Calculated properties

| Compound | Symmetry | System | Method | Remark | Result | experiment |
|---|---|---|---|---|---|---|
| CdTe | - | (001)-plane biaxial strain: -1.5% | Stillinger-Weber (force field) | - | strain energy Es 2.312 meV/atom; mean in-plane stress (negative in compression) -0.728 GPa | - |
| TiPtSi | Pnma | - | DFT-PBEsol | - | cell volume per atom 14.5 A^3/atom | - |
| GeSi11 | P3m1 | - | DFT (LDA) | - | calculated band gap Eg 0.35 eV | - |
| ScInN2 | P4/mmm | under uniaxial strain of +1% in the [110] direction, other dimensions fixed | LAK | - | strain energy Es 0.811 meV/atom; uniaxial stress (tension positive) 2.960 GPa | - |
| NiCuAl2 | P4/mmm | - | DFT-r2SCAN | - | D(E) averaged from about 0.2 eV below to about 0.2 eV above EF 0.229 states/eV per atom; mean Fermi velocity ⟨vF⟩ 9.268 10⁵ m/s | - |
| cubic BaTiO3 | Pm-3m | +2.25% [001]/[110] shear strain | PBEsol0 | - | calculated smallest direct gap 3.738 eV | unstrained BaTiO3 (Pm-3m): band gap = 3.41 eV (thermal gap from high-temperature equilibrium conductivity (above 600 C), conductivity minimum vs PO2) |
| BaBi2Ni2O7 | R32 | - | PBE+U | - | unit cell dimension a 5.629 angstrom; c-axis length 24.82 angstrom | - |
| 3C-SiC | F-43m | under uniaxial strain of +1.2% in the [110] direction | DFT-HSE06 | - | calculated band gap Eg 2.39 eV | unstrained SiC (β (cubic, diamond-type), F-43m): band gap = 2.2 eV |
| Pb2TiNbO6 | P4/mmm | - | DFT-PBE | - | calculated band gap Eg 0.00 eV | - |
| In5PdSn2 | Pmm2 | - | DFT-PBE | - | cell volume per atom 25.1 A^3/atom | - |
| CsSrBr3 | Pm-3m | on the lattice of CsCaBr3 | DFT-PBE | - | K0 30 GPa | - |
| LiZn | Fd-3m | - | DFT (LDA) | - | cell volume per atom 13.2 A^3/atom | volume = 15.14 Å³/atom (diffraction) |
| Pt3NiGeSi3 | Pm | - | DFT-PBE | - | D(E) averaged from about 0.2 eV below to about 0.2 eV above EF 0.279 states/eV per atom | - |
| InS | R3m | lattice parameters set to InSe values | PBE+D3(BJ) | without LO-TO splitting | highest optical phonon frequency at Γ 260 1/cm | unstrained InS (Pnnm): highest zone-centre phonon = 317.6 cm⁻¹ (single crystal, 300 K, Raman scattering) |
| In2AlGaO6 | R3 | (0001)-plane biaxial strain: -3% | PBE0@PBE | - | calculated band gap Eg 4.49 eV | - |
| La3Y3TaNbSe14 | P1 | - | DFT-PBEsol | - | calculated smallest direct gap 0.695 eV | - |
| Ba2FeNbO6 | P4/mmm | ferromagnetic order | HSE03 | - | largest single-site spin moment (m_max) 4.228 μ_B | - |
| Ga3B3N5As | P3m1 | - | r2SCAN+rVV10 | - | D(E) averaged from about 0.4 eV below to about 0.4 eV above EF 0.109 states/eV per atom | - |
| Ge2N2O | Cmc21 | (100)-plane biaxial strain: -2.4% | DFT-PBE | - | d_max from O to its first coordination shell 1.793 angstrom; lattice strain perpendicular to the (100) planes 1.026 % | - |
| HfTa2NbN4 | P-6m2 | P-6m2 order with 40% unlike pairs | DFT-PBEsol | - | D(E) averaged from about 0.4 eV below to about 0.4 eV above EF 0.228 states/eV per atom; energy relative to the P3m1 ordering with 20% unlike pairs -5.271 meV/atom | - |
| TiAl | R-3m | - | EAM (force field) | - | cell volume per atom 16.5 A^3/atom | - |
| NiSn | Pnma | -2.25% uniaxial strain along [001], other dimensions held | DFT-PBEsol | without LO-TO splitting | highest optical phonon frequency at Γ 232 1/cm | - |
| Sn2SiGe3 | Cm | under uniaxial strain of +1.5% in the [010] direction | DFT-r2SCAN | - | d_max from Ge to its first coordination shell 2.693 angstrom; mean lateral strain ε_lat -0.294 % | - |
| CdMnSeTe | Cm | +0.75% uniaxial strain along [100] | DFT-PBEsol | - | largest single-site spin moment (m_max) 3.949 μ_B; strain energy Es 0.174 meV/atom; uniaxial stress (tension positive) 0.261 GPa | - |